{"compound": "Ag2CdVTe4", "space_group": "I-42m, #121", "system": "-0.5% axial strain in the [001] direction", "method": "HSE", "theoretical band gap [eV]": 0.00}
{"compound": "AgGaSSe", "space_group": "R3m, #160", "method": "r2SCAN+D4", "theoretical band gap [eV]": 0.00, "measured": "AgGaSSe (alloy, I-42d): band gap 2.33 eV (nanostructure, UV-vis absorption edge extrapolation)"}